Simulation summary

Calculations on magnesium boron nitride (Mg3BN3) (space group #123) with HSE06 (remark: without LO-TO splitting) yield a highest zone-center phonon of 1797 cm-1.
With HSE06, we obtain for CsKNa2Cd4P4 (space group #107) (on the lattice of CsKNa2Mg4P4) a computed band gap of 0.85 eV.
Calculations on SnPt2S3Se3 (space group #156) with rev-vdW-DF2 yield a volume of 21.2 Å³/atom.
With PBEsol, we obtain for Cs2SnF4I2 (space group #139) a volume of 28.8 Å³/atom.
With HSE06, we obtain for Cu2CdSiTe4 (space group #39) (remark: without LO-TO splitting) a highest zone-center phonon of 365 cm-1.
With MACE-MPA-0 (machine-learned potential), we obtain for nickel digermanide (NiGe2) (space group #64) (+2% biaxial strain in the (010) plane) a volume of 15.8 Å³/atom.
Calculations on NaBiPb2O6 (space group #12) with PBEsol yield a hole mass (harmonic mean over directions) of 2.128 m_e, a shear modulus (Hill average) of 23.93 GPa, a Young's modulus (Hill average) of 60.11 GPa, a Poisson's ratio (Hill average) of 0.256 and a longitudinal speed of sound in a polycrystal of 3.144 km/s.
Calculations on C6H14N2O10 (space group #2) with r2SCAN+D3(BJ) (remark: doubtful: two programs disagree under rVV10) yield a lattice constant a of 4.650 Å. As measured, C6H14N2O10 (P-1) has a = 4.731, b = 7.883, c = 8.059 Å (single crystal, 93 K, single-crystal X-ray diffraction, on the paper's own axes).
Calculations on Rb2Na3Br5 (space group #12) with WC (remark: doubtful: it includes the strain energy of another functional's geometry) yield a formation energy of -1.87 eV/atom.
Calculations on BaYLiSe3 (space group #11) with HSE06 (remark: doubtful) yield a hole mass (harmonic mean over directions) of 0.813 m_e.
Calculations on AuCu2GaS4 (space group #121) (-2% biaxial strain in the (001) plane) with PET-OMat-S (machine-learned potential) yield a volume of 19.4 Å³/atom.
Calculations on AuGeSb (space group #198) with BEEF-vdW yield a volume of 23.8 Å³/atom.